Simulation summary

an estimate of Ce³⁺'s light (r2SCAN+U ΔSCF and a learned potential's force constants) gives LaAlBr6 (space group P4122, tetragonal) an estimated Stokes shift of the Ce³⁺ emission of 0.09 eV and an estimated FWHM of each of the two Ce³⁺ emission bands at 300 K of 115 meV.

an estimate of Ce³⁺'s light (r2SCAN+U ΔSCF and a learned potential's force constants) gives BaGdO2F (space group Imma) an estimated Stokes shift of the Ce³⁺ emission of 0.24 eV and an estimated FWHM of each of the two Ce³⁺ emission bands at 300 K of 210 meV.

an estimate of Ce³⁺'s light (r2SCAN+U ΔSCF and a learned potential's force constants) predicts that Sr2Ca3Si2N6 (space group C2/c, monoclinic) has an estimated Stokes shift of the Ce³⁺ emission of 0.63 eV and an estimated FWHM of each of the two Ce³⁺ emission bands at 300 K of 332 meV.

an estimate of Ce³⁺'s light (PBEsol ΔSCF and a learned potential's force constants) predicts that Ca14Ac7P6NI28 (space group P3, trigonal) (site: Ac1) has an estimated Stokes shift of the Ce³⁺ emission of 0.46 eV and an estimated FWHM of each of the two Ce³⁺ emission bands at 300 K of 282 meV.